MgZnSe2 [P3m1, #156] by GGA-PBE => volume per atom 25.3 Å³ per atom
Hf2Si2PCl [P4mm, #99] by PET-OMat-S (machine-learned potential) => volume per atom 17.1 Å³ per atom
K3SbS4 [I-43m, #217] by GGA-PBEsol => volume per atom 28.2 Å³ per atom; vs experimental value: K3SbS4 (Cmc21): volume = 29.12 Å³/atom (diffraction)
ScNi6C2Te2 [Pm, #6] by GGA-PBEsol => volume per atom 14.3 Å³ per atom
Ga4AlP5 [Imm2] by r²SCAN => volume per atom 20.3 Å³ per atom
PtTe2 [P-3m1] by GGA-PBEsol => volume per atom 24.1 Å³ per atom; vs experimental value: volume = 24.43 Å³/atom (diffraction)
TiRe2 [P6_3/mmc, #194] by GGA-PBEsol => volume per atom 15.9 Å³ per atom
NiO [Fm-3m] by GGA-PBE => volume per atom 9.4 Å³ per atom; vs experimental value: volume = 9.12 Å³/atom (diffraction)
Sb4S3Se3 [Pm] by PBE+D3(BJ) => volume per atom 25.1 Å³ per atom
fcc Y [Fm-3m, #225] by r²SCAN => volume per atom 33.1 Å³ per atom; vs experimental value: Y (P63/mmc): volume = 33.18 Å³/atom (diffraction)
LiAgH3 [R3c, #161] by GGA-PBE => volume per atom 9.6 Å³ per atom
HfPtSSe3 [Pm, #6] by PBE+D3(BJ) => volume per atom 21.4 Å³ per atom
SnS2 [Fd-3m, #227] by DFT-LDA => volume per atom 22.3 Å³ per atom
CdBiO2Br [P2_1/m, #11] by revPBE => volume per atom 23.5 Å³ per atom
In2GaAsP2 [Cc, #9] by PET-OMAD-S (machine-learned potential) => volume per atom 24.4 Å³ per atom
Sr3Ca3Au2Hg2 [Amm2] by GGA-PBEsol => volume per atom 30.4 Å³ per atom